| Compound | Symmetry | Case | Theory | Remark | Result | measured |
|---|---|---|---|---|---|---|
| PbSnSbBi | R3m | - | PET-OMat-S (machine-learned potential) | - | cell volume per atom 36.7 Å^3/atom | - |
| CuZn₅O₆ | No. 156 | sheared by +2.25% between the [11-20] and [0001] axes | PBEsol | - | magnetization M 0.03 μB per atom | - |
| double perovskite Sr₂MgWO₆ | No. 87 | under biaxial strain of -3.6% in the (001) plane | PBE0@PBE | - | calculated smallest direct gap 5.716 eV | unstrained Sr2MgWO6 (I4/m): optical gap 3.6 eV (at room temperature, from the onset of optical absorption) |
| Li₂NiIn | No. 216 | under biaxial strain of +2.4% in the (111) plane | PBE | - | electronic density of states near the Fermi level (within about 0.2 eV) 0.470 states/eV per atom; Fermi-surface average of v_F 6.717 10⁵ m/s | - |
| GeBiSbTe4 | - | sheet, +2% biaxial strain in its plane | HSE06@PBE | doubtful | conduction band minimum below the vacuum level 5.09 eV | - |
| CuPt-ordered GaP₀.₅As₀.₅ | - | - | LDA | without LO-TO splitting | highest optical phonon frequency at Γ 361 cm-1 | - |
| PdTaNbTe6 | - | sheet | PBEsol | - | electronic density of states near the Fermi level (within about 0.2 eV) 0.247 states/eV per atom | - |
| Sn2CSi5 | Cmm2 | -0.75% uniaxial strain along [010] | PBE | - | cell volume per atom 20.7 Å^3/atom | - |
| TaWCN | No. 174 | - | SCAN | doubtful: it includes the strain energy of another functional's geometry | heat of formation -0.44 eV/atom | - |
| Fe₂NiB₃ | No. 63 | under biaxial strain of -4.5% in the (001) plane | LDA | - | electronic density of states near the Fermi level (within about 0.4 eV) 0.536 states/eV per atom; largest on-site spin moment 0.000 μB | - |
| Pb₃Si₅ | No. 25 | - | MACE-MPA-0 (machine-learned potential) | - | cell volume per atom 27.5 Å^3/atom | - |
| YZrNO2 | Pmma | - | rSCAN | - | directional harmonic mean hole mass ⟨1/m_h*⟩⁻¹ 0.518 m0 | - |
| LuInO₃ | No. 167 | - | PBE | - | heat of formation -2.37 eV/atom | - |
| ScBiFe2O6 | R3 | spins alternating (0001) planes | LAK | - | largest on-site spin moment 4.027 μB | - |
| CdVO₃ | No. 221 | at a pressure of 12 GPa | PBE | - | calculated energy band gap 0.00 eV | - |
| Ti₃MoAl₈ | No. 38 | - | MACE-MPA-0 (machine-learned potential) | without LO-TO splitting | highest optical phonon frequency at Γ 339 cm-1 | - |